Computed values

2H-SnS2 [P-3m1], at 6 GPa | PBE+D3(BJ) | calculated band-gap energy: 0.7 eV [lab value: SnS2 (CdI2 type, P-3m1) at ambient pressure: band gap 2.22 eV (single crystal, 300 K, indirect, allowed transitions, optical absorption)]
OsAl [Pm-3m] | PET-OMAD-S (machine-learned potential) | B0: 237 GPa
zinc monoselenide (ZnSe), +1% [111] uniaxial strain | r²SCAN | volume per atom: 23 Å3/atom [lab value: unstrained ZnSe (F-43m): volume 22.76 Å³/atom (diffraction)]
B2 PdIn | WC | D(E) averaged from about 0.2 eV below to about 0.2 eV above EF: 0.348 states/eV per atom | mean Fermi velocity ⟨vF⟩: 10.52 10⁵ m/s
Ga3Sb2As [I-4m2] | PET-OMAD-S (machine-learned potential) | Voigt–Reuss–Hill shear modulus: 30.04 GPa | Hill Young's modulus EH: 75.77 GPa | elastic constant C11: 98.45 GPa | elastic constant C12: 20.73 GPa | elastic constant C13: 39.38 GPa | elastic constant C33: 79.86 GPa
Cs2AgSbBr6 double perovskite [Fm-3m] | GGA-PBEsol (remark: without LO-TO splitting) | maximum zone-center phonon frequency (no LO-TO splitting): 173 cm⁻¹
CsHgBr₃ [Pm-3m, No. 221] | PBE+D3(BJ) | formation enthalpy: -1.2 eV per atom
B2 LaCd, at 1 gigapascals | PET-OMAD-S (machine-learned potential) (remark: without LO-TO splitting) | maximum zone-center phonon frequency (no LO-TO splitting): 104 cm⁻¹
half-Heusler lithium zinc arsenide [F-43m, No. 216], at 12 gigapascals | GGA-PBEsol (remark: without LO-TO splitting) | maximum zone-center phonon frequency (no LO-TO splitting): 416 cm⁻¹
B₂AsN [P-4m2, No. 115] | SCAN (remark: doubtful: the gap is so narrow that the bands may be crossed or inverted) | calculated lowest direct bandgap: 0.133 eV
wurtzite zinc monosulfide | GGA-PBE | calculated band-gap energy: 2.1 eV [lab value: band gap 3.91 eV (2H, 2 K, gap at Gamma)]
VNbCN [Pmm2], on the lattice of TaNbCN | r²SCAN | D(E) averaged from about 0.2 eV below to about 0.2 eV above EF: 0.774 states/eV per atom | mean Fermi velocity ⟨vF⟩: 2.419 10⁵ m/s | free-carrier plasma energy averaged over all directions: 3.769 eV | direction-averaged ρλ: 10.12 10⁻¹⁶ Ω m²